Calculations on Sr₂OTe (P4/nmm) with LDA yield a V/N of 25.5 Å³/atom.
Calculations on ZrGe2O6 (P-31m) with SevenNet-l3i5 (machine-learned potential) yield a V/N of 10.9 Å³/atom.
Calculations on Sr3CaSe8 (P2) with PET-OMat-S (machine-learned potential) yield a V/N of 29.2 Å³/atom.
Calculations on ZnCdTl₂F₆ (P4/mmm) (+1.2% biaxial strain parallel to (001)) with GGA-PBEsol yield a V/N of 15.8 Å³/atom.
With TM, we obtain for Ga₂Fr₂Sb₂O (C2/m) a V/N of 30.7 Å³/atom.
With PET-OMat-S (machine-learned potential), we obtain for GeSi2 (P3m1) a V/N of 21.4 Å³/atom.
With GGA-PBEsol, we obtain for InAg₂LaO₄ (P3̄m1) a V/N of 17.0 Å³/atom.
Calculations on Pb₅MgSSe₅ (P2/m) (+1.5% biaxial strain parallel to (001)) with HSE06 yield a V/N of 27.9 Å³/atom.
With GGA-PBEsol, we obtain for Ir₅Mo (Cmmm) (8 GPa) a V/N of 13.9 Å³/atom.
Calculations on In₂Cu₂Co (P3m1) (16 GPa) with HSE06 (remark: doubtful) yield a V/N of 14.9 Å³/atom.
Calculations on PbS₂ (Fd3̄m) with LAK yield a V/N of 27.4 Å³/atom.
With MS0, we obtain for ScAlN2 (P-4m2) a V/N of 12.5 Å³/atom.
With r²SCAN, we obtain for GaHg₂CuTe₄ (I4̄2m) a V/N of 31.2 Å³/atom.
Calculations on MoW (Cmmm) with r²SCAN yield a V/N of 15.8 Å³/atom.
With GGA-PBEsol, we obtain for Au2InGaSe4 (I-42m) a V/N of 25.6 Å³/atom.
With HSE06, we obtain for AlMn₃Cr₂ (P4/mmm) (5 GPa) a V/N of 10.9 Å³/atom.
Calculations on YTeBr (P4/nmm) with vdW-DF-cx yield a V/N of 26.8 Å³/atom.
With mBEEF, we obtain for K2YBiS4 (P2/m) a V/N of 26.9 Å³/atom.
Calculations on Hg₄Na₄TeSe₃ (Cm) with r2SCAN+rVV10 yield a V/N of 28.1 Å³/atom.
Calculations on IrRhPt10 (I4/mmm) with PET-OMAD-S (machine-learned potential) yield a V/N of 14.8 Å³/atom.
Calculations on VZr₂HfN₄ (I4/mmm) with GGA-PBEsol (remark: not the ground state) yield a V/N of 11.1 Å³/atom.
Experimentally, unstrained AlCu2Ti (Fm-3m) has a volume of 13.66 Å³/atom (diffraction). With r2SCAN-L, we obtain for AlCu₂Ti (Fm3̄m) (+1% biaxial strain parallel to (110)) a V/N of 13.6 Å³/atom.
With MACE-MPA-0 (machine-learned potential), we obtain for AlYOSe₂ (P4/nmm) a V/N of 19.7 Å³/atom.
With rev-vdW-DF2, we obtain for WSSe (R3m) a V/N of 19.2 Å³/atom.
Experimentally, NbBaO3 (Pm-3m) has a volume of 13.18 Å³/atom (diffraction). Calculations on cubic perovskite NbBaO₃ (Pm3̄m) with r²SCAN yield a V/N of 13.8 Å³/atom.
Calculations on MgZn4STe4 (I-4) with r²SCAN yield a V/N of 27.4 Å³/atom.
With GGA-PBEsol, we obtain for Mn₃Nb₂Ti (P4/mmm) a V/N of 13.5 Å³/atom.
When unstrained Se (P3121) is measured, the volume is 27.26 Å³/atom (diffraction). Calculations on trigonal Se (P3121) (-3% biaxial strain in the (10-10) plane) with r2SCAN+D4 yield a V/N of 27.2 Å³/atom.
With GGA-PBEsol, we obtain for InCd₂NaSe₄ (I4̄2m) a V/N of 29.1 Å³/atom.
Calculations on Zn2SnSiO6 (R3) (+1.2% biaxial strain in the (11-20) plane) with rigid-ion Morse (force field) yield a V/N of 10.0 Å³/atom.
Calculations on Ir₆TiZr (P4/mmm) with PET-MAD-S 1.6 (machine-learned potential) yield a V/N of 14.9 Å³/atom.
With GGA-PBEsol, we obtain for Al₃GaN₄ (R3m) a V/N of 10.7 Å³/atom.